Computed values

* cotunnite-type SrH<sub>2</sub> in Pnma, (001)-plane biaxial strain: -1.2%: DFT-PBE lattice parameter along the a axis 6.288 Å, b-axis lattice constant 3.813 Å, cell length c 7.357 Å, density 3.375 g/cm3, nearest-neighbor distance averaged over all atoms 2.473 Å, minimum first-shell coordination distance d<sub>min</sub> of H 2.416 Å [expt.: SrH2 (Pnma): a = 6.361, b = 3.857, c = 7.303 Å (293 K, diffraction, on the paper's own axes); unstrained SrH2 (orthorhombic, Pnma): density 3.26 g/cm³]
* MnFe<sub>2</sub>Ni<sub>9</sub> in P4/mmm, (110)-plane biaxial strain: +3%: DFT-PBEsol lattice parameter along the a axis 3.520 Å, cell length c 10.79 Å, density 8.638 g/cm3, nearest-neighbor distance averaged over all atoms 2.431 Å, minimum first-shell coordination distance d<sub>min</sub> of Fe 2.431 Å, longest Fe–neighbour distance in the first coordination sphere 2.546 Å
* In<sub>2</sub>AlGaO<sub>6</sub> in R3, 6 GPa: DFT-PBEsol lattice parameter along the a axis 5.170 Å, cell length c 13.36 Å, density 6.804 g/cm3, nearest-neighbor distance averaged over all atoms 1.940 Å, minimum first-shell coordination distance d<sub>min</sub> of Al 1.875 Å, longest Al–neighbour distance in the first coordination sphere 1.963 Å
* AlBN<sub>2</sub> in P3m1: rev-vdW-DF2 lattice parameter along the a axis 2.786 Å, cell length c 13.99 Å, density 3.484 g/cm3, nearest-neighbor distance averaged over all atoms 1.670 Å, minimum first-shell coordination distance d<sub>min</sub> of Al 1.803 Å, longest Al–neighbour distance in the first coordination sphere 1.888 Å
* Ge2SbAsTe5 in P3m1, -0.8% uniaxial strain along [1-100]: rev-vdW-DF2 lattice parameter along the a axis 4.189 Å, cell length c 16.92 Å, density 6.297 g/cm3, nearest-neighbor distance averaged over all atoms 2.924 Å, minimum first-shell coordination distance d<sub>min</sub> of Sb 2.995 Å, longest Sb–neighbour distance in the first coordination sphere 3.188 Å
* LaScO<sub>3</sub> in C2/m, 6 GPa: DFT-PBE lattice parameter along the a axis 13.02 Å, b-axis lattice constant 3.740 Å, cell length c 6.273 Å, density 5.627 g/cm3, nearest-neighbor distance averaged over all atoms 2.157 Å, minimum first-shell coordination distance d<sub>min</sub> of O 1.965 Å [expt.: LaScO3 (perovskite, Pnma) at ambient pressure: density 5.786 g/cm³ (from unit-cell volume)]
* BaSrZr<sub>2</sub>O<sub>6</sub> in Amm2: DFT-PBEsol lattice parameter along the a axis 8.302 Å, b-axis lattice constant 5.873 Å, cell length c 5.894 Å, density 5.817 g/cm3, nearest-neighbor distance averaged over all atoms 2.200 Å, minimum first-shell coordination distance d<sub>min</sub> of Zr 2.053 Å
* TaNbO5 in Pm, +0.75% uniaxial strain along [001]: DFT-PBE (remark: doubtful: the cell's symmetry or starting geometry may have kept it from a lower structure) lattice parameter along the a axis 3.859 Å, b-axis lattice constant 3.882 Å, density 5.944 g/cm3, nearest-neighbor distance averaged over all atoms 1.936 Å, minimum first-shell coordination distance d<sub>min</sub> of Nb 1.875 Å, longest Nb–neighbour distance in the first coordination sphere 2.291 Å